DFT results

ordered In₀.₁₂₅Ga₀.₈₇₅Se₀.₇₅S₀.₂₅ in P3m1, #156 (+2% uniaxial strain along [11-20], other dimensions held) was studied in HSE06+D3(BJ), where its calculated Eg (direct) equals 1.551 eV, its E(ε) − E(0) equals 2.958 meV atom⁻¹ and its σ (uniaxial, tension positive) equals 1.989 GPa.
Within HSE06, ordered SrGe₂Sb₁.₅As₀.₅ in Cm, #8 is found to have a calculated Eg (direct) of 0.507 eV and a harmonic average of the effective mass of holes over crystal directions of 0.560 m_e.
Within HSE06, SnHgCu₂S₄ in I-42m, #121 (-1.5% biaxial strain in the (001) plane) is found to have a calculated Eg (direct) of 0.892 eV, an E(ε) − E(0) of 2.542 meV atom⁻¹ and an avg. in-plane stress (+ = tension) of -1.213 GPa. Experimentally, unstrained SnHgCu2S4 (I-42m) has a band gap of 0.83 eV (powder, UV/Vis/NIR diffuse reflectance).
Within optB86b-vdW, LiMg2NTe in P4/mmm is found to have a calculated Eg (direct) of 1.145 eV.
ordered Mg₀.₅Zn₀.₅S₀.₅Se₀.₅ in Pmm2, #25 (+2% biaxial strain in the (001) plane) was studied in r2SCAN, where its calculated Eg (direct) equals 2.598 eV.
ordered In₀.₆Al₀.₄As₀.₂Sb₀.₈ in R3m, #160 (-1% biaxial strain in the (0001) plane) was studied in r2SCAN+D4 (remark: doubtful: the gap is so narrow that the bands may be crossed or inverted), where its calculated Eg (direct) equals 0.030 eV.
K₃GeSe₃ in C2/m, #12 (-2.4% biaxial strain in the (010) plane) was studied in r2SCAN0, where its calculated Eg (direct) equals 3.792 eV.
Ba₂TeH₂ in P-3m1, #164 (at 8 GPa) was studied in r2SCAN, where its calculated Eg (direct) equals 1.926 eV.
Within AM05, YSeCl in F-43m, #216 is found to have a calculated Eg (direct) of 2.390 eV.
Within LDA, GeAs2Te4 in R-3m (-3.6% uniaxial strain along [1-100], other dimensions held) (remark: doubtful: the gap is so narrow that the bands may be crossed or inverted) is found to have a calculated Eg (direct) of 0.181 eV.
Within r2SCANh, Ba2TlTaO6 in Fm-3m (+0.8% uniaxial strain along [001]) is found to have a calculated Eg (direct) of 3.987 eV, an E(ε) − E(0) of 0.463 meV atom⁻¹ and a σ (uniaxial, tension positive) of 1.381 GPa.
ordered Zn₂Se₀.₅S₀.₅Po in I-4, #82 (+3% uniaxial strain along [110]) was studied in HSE06, where its calculated Eg (direct) equals 1.143 eV.